DFT results

compound; space group; system; functional; remark; result; lab value
copper barium tin selenide; No. 40; -1% biaxial strain parallel to (001); PBE; -; volume 27.2 Å³ per atom; unstrained BaCu2SnSe4 (Ama2): volume = 26.37 Å³/atom (298 K, diffraction)
IrMoO5; No. 38; -0.8% biaxial strain parallel to (001); PET-OMat-S (machine-learned potential); -; "energy relative to the unstrained cell 2.735 meV/atom; mean in-plane stress, positive in tension -4.180 GPa"; -
Ti4GeC3; No. 215; -; GFN1-xTB (tight binding); -; "shear modulus (Hill average) 20.28 GPa; Young's modulus (Hill average) 57.22 GPa; elastic constant C11 131.1 GPa; elastic constant C12 95.30 GPa; elastic constant C44 22.03 GPa"; -
copper gallium sulfide; No. 156; -; PET-MAD-S 1.6 (machine-learned potential); without LO-TO splitting; highest zone-center phonon 398 cm⁻¹; CuGaS2 (chalcopyrite, I-42d): highest zone-centre phonon = 372 cm⁻¹ (Raman spectroscopy)